Al<sub>3</sub>B<sub>4</sub>N<sub>6</sub>As (R3m), (0001) plane strained biaxially by +1.6%, remaining dimensions unchanged
functional: DFT (r2SCAN)
density of states within about 0.4 eV of the Fermi level: 0.047 states/eV per atom
energy relative to the unstrained cell: 7.517 meV/atom
mean in-plane stress, positive in tension: 8.330 GPa

Pb3CdSe2Te2 (R-3m)
functional: DFT-PBEsol
computed band gap: 0.50 eV

GeBi2Sb2S7 (P-3m1)
functional: DFT (r2SCAN)
hole mass (harmonic mean over directions): 0.693 m_e

PdS<sub>2</sub>Br<sub>6</sub> (P-1)
functional: DFT (LDA)
remark: doubtful: it includes the strain energy of another functional's geometry
energy of formation: -0.44 eV/atom

Al<sub>2</sub>Co<sub>3</sub>Ti (P4/mmm)
functional: DFT-PBEsol
density of states within about 0.2 eV of the Fermi level: 0.594 states/eV per atom
spin polarisation near the Fermi level: 16.60 %
shear modulus (Hill average): 88.30 GPa
Young's modulus (Hill average): 229.7 GPa
elastic constant C11: 259.1 GPa
elastic constant C12: 179.0 GPa

BiBaPS<sub>4</sub> (C2/m)
functional: DFT-PBEsol
density of states within about 0.4 eV of the Fermi level: 0.322 states/eV per atom

orthorhombic iron disilicide, -1.5% biaxial strain parallel to (100)
functional: DFT (r2SCAN)
volume: 11.9 Å³/atom
observed: unstrained FeSi2 (Cmce): volume = 12.54 Å³/atom (diffraction)

BiNiRhSrSb (P4/nmm)
functional: PBEsol+DMFT
largest lasting moment of a d shell in the paramagnet: 0.121 μB
largest instantaneous moment of a d shell: 1.131 μB
mass enhancement of the quasiparticles: 1.172

V4Ni (Fmmm)
functional: DFT-PBEsol
density of states within about 0.2 eV of the Fermi level: 1.391 states/eV per atom

GaMg<sub>2</sub> (Pnma)
functional: mBEEF
remark: doubtful: it includes the strain energy of another functional's geometry
energy relative to the P-62c structure: 1.55 meV/atom

TiWZr<sub>2</sub>Te<sub>8</sub> (C2/m)
functional: hybrid DFT (HSE06)
computed band gap: 0.00 eV

AlCoPtY<sub>3</sub>Mg<sub>3</sub> (P-6)
functional: DFT-PBEsol
remark: doubtful
density of states within about 0.2 eV of the Fermi level: 0.937 states/eV per atom

AlLuZnSe<sub>4</sub> (I-4)
functional: BEEF-vdW
hole mass (harmonic mean over directions): 1.658 m_e

Ge<sub>3</sub>SeTe<sub>2</sub> (P3m1)
functional: DFT (LDA)
energy of formation: -0.14 eV/atom

Ge<sub>2</sub>Ga<sub>2</sub>Se<sub>5</sub> (P-3m1)
functional: vdW-DF-C09
density of states within about 0.2 eV of the Fermi level: 0.149 states/eV per atom

GaAl<sub>5</sub>N<sub>5</sub>As (P1), +1.2% biaxial strain parallel to (001)
functional: DFT (r2SCAN)
volume: 12.3 Å³/atom